Computed values

Within HSE06, Al3PAsSb in Imm2 (on the lattice of Ga3PAsSb) is found to have a theoretical minimum vertical band gap of 1.924 eV.
Within LDA, macedonite (TiPbO3) (ε_biax = +1% in the (001) plane) is found to have a volume of 12.1 Å³/atom. In the lab, unstrained TiPbO3 (P4mm) shows a volume of 12.67 Å³/atom (158 K, diffraction).
GaInSSe in R3m was studied in GW (G0W0@PBEsol), where its theoretical energy gap equals 1.71 eV.
Within rev-vdW-DF2, BN in P-6m2 (-2.4% biaxial strain in the (0001) plane) is found to have an energy relative to the unstrained structure of 37.26 meV/atom and an average in-plane normal stress (+ tensile, − compressive) of -29.46 GPa.
Within MACE-MPA-0 (machine-learned potential), InAl2N3 in Cmc2_1 (ε_biax = -1.5% in the (001) plane) is found to have an energy relative to the unstrained structure of 6.973 meV/atom and an average in-plane normal stress (+ tensile, − compressive) of -6.274 GPa.
In2AlNAs2 in I-4m2 was studied in PBE, where its volume equals 22.5 Å³/atom.
Within PBEsol, Li2CdSiO4 in C2/m (-2.4% biaxial strain in the (001) plane) is found to have a theoretical minimum vertical band gap of 2.558 eV.
Hf2CaSrO6 in P4/mmm was studied in PBE (remark: doubtful), where its reciprocal of the direction-averaged inverse hole effective mass equals 1.287 m₀.
Zn3Rh3Hf2 in P4mm was studied in PET-OMAD-S (machine-learned potential) (remark: without LO-TO splitting), where its maximum zone-center phonon frequency (no LO-TO splitting) equals 220 1/cm.
NiCo2Ru in P4/mmm was studied in MACE-MPA-0 (machine-learned potential), where its G_VRH equals 116.6 GPa, its Young's modulus (Voigt–Reuss–Hill average) equals 297.9 GPa, its C11 equals 341.6 GPa, its C12 equals 163.9 GPa, its C13 equals 167.2 GPa and its C33 equals 334.4 GPa.
GaZn3PAs2 in P-6m2 was studied in r2SCAN, where its theoretical energy gap equals 0.00 eV.
VPtTe4 in P2/m was studied in PBE+D3(BJ), where its formation energy equals -0.27 eV/atom.
Within PBEsol, MgZn2O3 in P3m1 (P3m1 order with 17% unlike pairs) is found to have a total energy with respect to the P63mc-ordered phase of 2.269 meV/atom.
PbCuS2 in P4/mmm (on the lattice of PbCuSe2) was studied in r2SCAN+D3(BJ), where its DOS near EF (about ±0.2 eV) equals 0.703 states/eV per atom and its ⟨vF⟩ equals 4.216 10⁵ m/s.
Within HSE06@PBE, a sheet of WPCl (+1% biaxial strain in its plane) (remark: doubtful) is found to have an electron affinity of 5.10 eV.
Within PBE0@PBE, wurtzite CdSe in P63mc is found to have a theoretical minimum vertical band gap of 2.181 eV. Measurements on CdSe (P63mc) find a band gap of 1.8 eV (0 K).
alpha-V2O5 in Pmmn (P = 2 GPa) was studied in PET-OMat-S+D3(BJ) (machine-learned potential), where its volume equals 12.5 Å³/atom. In the lab, V2O5 (Pmmn) at ambient pressure shows a volume of 12.65 Å³/atom (diffraction).
Within SCAN, TiTaSi2 in Pmmm is found to have a DOS near EF (about ±0.2 eV) of 0.494 states/eV per atom and a ⟨vF⟩ of 5.460 10⁵ m/s.
MoWO6 in P4/nmm was studied in PBEsol, where its theoretical minimum vertical band gap equals 0.156 eV.
Within PBE, VRb4S4 in P-43m (+2% biaxial strain in (110), no Poisson relaxation) is found to have a DOS near EF (about ±0.2 eV) of 0.585 states/eV per atom, a spin polarisation in the vicinity of the Fermi level of 100 %, a largest local spin magnetic moment μ_spin of 0.960 Bohr magnetons, an energy relative to the unstrained structure of 2.124 meV/atom and an average in-plane normal stress (+ tensile, − compressive) of 0.521 GPa.
Within PBE, RuBaO3 in Imma (in the unit cell of SrRuO3) is found to have an average nearest-neighbor distance ⟨dNN⟩ of 2.138 Å and an avg. NN distance at the Ba site (5 neighbors) of 2.791 Å.
Ti2CaSrO6 in I-42m (ε_biax = +1.6% in the (001) plane) was studied in PBE0, where its theoretical minimum vertical band gap equals 4.311 eV.
tetragonal perovskite TiBaO3 (ε_biax = +0.75% in the (001) plane) was studied in rigid-ion Morse (force field) (remark: doubtful), where its volume equals 12.9 Å³/atom. Experimentally, unstrained TiBaO3 (P4mm) has a volume of 12.86 Å³/atom (diffraction).
Within PBEsol, MnSb in P6_3/mmc (P = 7.5 GPa) is found to have a DOS near EF (about ±0.2 eV) of 1.067 states/eV per atom, a ⟨vF⟩ of 2.600 10⁵ m/s, a spin polarisation in the vicinity of the Fermi level of -54.85 % and a largest local spin magnetic moment μ_spin of 2.409 Bohr magnetons. When MnSb (NiAs type, P63/mmc) at ambient pressure is measured, the ordered moment is 3.3 μB (powder, for Mn, 293 K, magnetic form factor extrapolated to zero scattering vector, neutron diffraction).
Within PBEsol, TaSi3C2Ge2 in Pm (P = 20 GPa) is found to have a theoretical energy gap of 0.00 eV.
Within GFN1-xTB (tight binding), Ga2PAs in Pmn2_1 is found to have a K0 of 63 GPa.
B5P4Sb in Imm2 was studied in GFN1-xTB (tight binding), where its G_VRH equals 121.7 GPa, its Young's modulus (Voigt–Reuss–Hill average) equals 288.5 GPa, its polycrystalline Poisson's ratio ν (Hill average) equals 0.185, its Vickers hardness HV from an empirical formula equals 18.38 GPa, its polycrystalline P-wave velocity equals 8.983 km/s and its shear sound speed (polycrystalline) equals 5.583 km/s.
ZnGeSi2N4 in I-4 (P = 1.5 GPa) was studied in PBEsol, where its volume equals 11.1 Å³/atom.
ZnHgPb6Se8 in P2/m (+2.4% biaxial strain in (001), no Poisson relaxation) was studied in MACE-MPA-0 (machine-learned potential), where its energy relative to the unstrained structure equals 6.493 meV/atom and its average in-plane normal stress (+ tensile, − compressive) equals 1.380 GPa.
BaB2S4 in Cc (ε_biax = +2.4% in the (100) plane) was studied in RPBE, where its conduction-band effective mass equals 1.18 m₀.
Within PBEsol, HfRhGe in P-62m (-1% biaxial strain in the (0001) plane) is found to have a volume of 16.0 Å³/atom.
GeSi2O6 in C2 was studied in rigid-ion Morse (force field), where its volume equals 13.7 Å³/atom.